Calculated properties

formula; symmetry; expt.; theory; result
ScIBr; P21/m; -; HSE06; computed band gap 0.65 eV
full-Heusler Co2FeGa; -; formation enthalpy -103.2 kJ/mol (powder, 298 K, high-temperature direct synthesis calorimetry); r2SCAN; formation energy -0.25 eV/atom
Mg3Rh4Al; P4/mmm; -; r2SCAN; "unscreened plasma energy of free electrons 6.25 eV; least unscreened plasma energy over polarisations 5.36 eV; plasmonic quality −ε1/ε2 at 633 nm 0.45; sunlight absorbed by an opaque piece 34 %; daylight through a 10 nm film 34 %; mean interband ε2 from 800 to 2500 nm 19"
Ca2MgIrO6; P21/c; -; r2SCAN; bulk modulus 148 GPa